orthorhombic Mg1 Se3 Sr2 in Immm, no. 71 by PBEsol → 193 nm refractive index 1.932, imaginary part of the refractive index at 193 nm 1.976, n_∞ (orientational average) 2.440
orthorhombic tantalum phosphide in Pnma, no. 62 by SCAN+rVV10 → computed bandgap energy 0.00 eV; vs measured: TaP (I41md): band gap 0 eV (metallic, no gap)
trigonal Cl6 Cs1 Sn1 Y1 in P312, no. 149, -0.75% isotropic strain within the (0001) plane by PET-OMAD-S (machine-learned potential) → cell volume per atom 36.4 Å3/atom
HfTaNbC2 in Imm2 by r2SCAN+SOC (remark: doubtful: it includes the strain energy of another functional's geometry) → ΔE_f -0.80 eV atom⁻¹